Computed values

GeSb2Te4, sheet
functional: PET-OMat-S (machine-learned potential)
remark: without LO-TO splitting
highest phonon wavenumber at q = 0 (without LO–TO splitting): 173 1/cm

Se (P3121)
functional: PBE+D3(BJ)
remark: without LO-TO splitting
highest phonon wavenumber at q = 0 (without LO–TO splitting): 203 1/cm
experiment: highest zone-centre phonon 237 cm⁻¹ (trigonal, A1 mode, Raman scattering)

YNbO₄ (P2/c, no. 13)
functional: MACE-MPA-0 (machine-learned potential)
remark: without LO-TO splitting
highest phonon wavenumber at q = 0 (without LO–TO splitting): 756 1/cm
experiment: YNbO4 (M fergusonite (monoclinic), C2/c): highest zone-centre phonon 815 cm⁻¹ (powder, Raman-active modes only, Raman spectroscopy)

CsPbClBr2 (P4/mmm)
functional: WC
remark: without LO-TO splitting
highest phonon wavenumber at q = 0 (without LO–TO splitting): 155 1/cm

cubic NaO₃Cl
functional: DFT-PBEsol
remark: without LO-TO splitting
highest phonon wavenumber at q = 0 (without LO–TO splitting): 943 1/cm
experiment: highest zone-centre phonon 984 cm⁻¹ (Raman)

CuAu-ordered CuInS₂, under uniaxial strain of -2% in the [100] direction
functional: DFT-PBEsol
remark: without LO-TO splitting
highest phonon wavenumber at q = 0 (without LO–TO splitting): 307 1/cm
experiment: unstrained CuInS2 (I-42d): highest zone-centre phonon 328 cm⁻¹ (infrared spectroscopy)

In₂Al₅P₂Sb₅ (Cm, no. 8)
functional: PET-OMat-S (machine-learned potential)
remark: without LO-TO splitting
highest phonon wavenumber at q = 0 (without LO–TO splitting): 381 1/cm

Ca₃PSb (Pmm2, no. 25)
functional: DFT-PBE
remark: without LO-TO splitting
highest phonon wavenumber at q = 0 (without LO–TO splitting): 264 1/cm

SiPN3 (Amm2)
functional: PET-OMat-S (machine-learned potential)
remark: without LO-TO splitting
highest phonon wavenumber at q = 0 (without LO–TO splitting): 1114 1/cm

InGa₃Se₄ (P3m1, no. 156), uniaxial [112̄0] strain of +2.4%, laterally clamped
functional: PBE+D3(BJ)
remark: without LO-TO splitting
highest phonon wavenumber at q = 0 (without LO–TO splitting): 291 1/cm

TiNbSi₄ (Amm2, no. 38)
functional: PET-OMat-S (machine-learned potential)
remark: without LO-TO splitting
highest phonon wavenumber at q = 0 (without LO–TO splitting): 437 1/cm

SnPbSi₆ (P4̄2m, no. 111)
functional: GFN1-xTB (tight binding)
remark: without LO-TO splitting
highest phonon wavenumber at q = 0 (without LO–TO splitting): 426 1/cm

cubic LaAlO3 (Pm-3m), -3% uniaxial strain along [111]
functional: DFT (LDA)
remark: without LO-TO splitting
highest phonon wavenumber at q = 0 (without LO–TO splitting): 733 1/cm

rock-salt AgF (Fm-3m)
functional: PBE+D3
remark: doubtful; without LO-TO splitting
highest phonon wavenumber at q = 0 (without LO–TO splitting): 152 1/cm
experiment: zone-centre TO phonon 176 cm⁻¹ (low temperature)

rock-salt TiN (Fm-3m), +0.75% biaxial strain in the (001) plane
functional: optB88-vdW
remark: without LO-TO splitting
highest phonon wavenumber at q = 0 (without LO–TO splitting): 516 1/cm

ZnCr₂O₄ (I4₁/amd, no. 141)
functional: PET-OMat-S+D3(BJ) (machine-learned potential)
remark: doubtful; without LO-TO splitting
highest phonon wavenumber at q = 0 (without LO–TO splitting): 663 1/cm
experiment: ZnCr2O4 (cubic spinel, Fd-3m): highest zone-centre phonon 688 cm⁻¹ (single crystal, 300 K, Raman scattering)

Au3NbSe4 (P-43m)
functional: PBE+D3(BJ)-ATM
remark: without LO-TO splitting
highest phonon wavenumber at q = 0 (without LO–TO splitting): 256 1/cm

Pb3Ge5 (Pmm2)
functional: PET-OMat-S (machine-learned potential)
remark: without LO-TO splitting
highest phonon wavenumber at q = 0 (without LO–TO splitting): 232 1/cm

HfTaN₂ (P6̄m2, no. 187), P = 2 GPa
functional: DFT-PBEsol
remark: without LO-TO splitting
highest phonon wavenumber at q = 0 (without LO–TO splitting): 672 1/cm

TaSiC₂ (P3m1, no. 156)
functional: PET-OMat-S (machine-learned potential)
remark: without LO-TO splitting
highest phonon wavenumber at q = 0 (without LO–TO splitting): 766 1/cm

Ba2RuTaO6 (P4/mmm)
functional: PET-OMat-S (machine-learned potential)
remark: without LO-TO splitting
highest phonon wavenumber at q = 0 (without LO–TO splitting): 689 1/cm

zinc-blende InP (F4̄3m, no. 216), under uniaxial strain of -1.5% in the [110] direction
functional: optB88-vdW
remark: without LO-TO splitting
highest phonon wavenumber at q = 0 (without LO–TO splitting): 290 1/cm
experiment: unstrained InP (zinc blende, F-43m): highest zone-centre phonon 302 cm⁻¹ (confocal micro-Raman)

LaNbCoAu (Amm2, no. 38)
functional: PET-OMat-S (machine-learned potential)
remark: without LO-TO splitting
highest phonon wavenumber at q = 0 (without LO–TO splitting): 178 1/cm

ilmenite-type ZnSnO₃, (0001) biaxial strain, ε = +0.5%
functional: DFT-PBEsol
remark: without LO-TO splitting
highest phonon wavenumber at q = 0 (without LO–TO splitting): 600 1/cm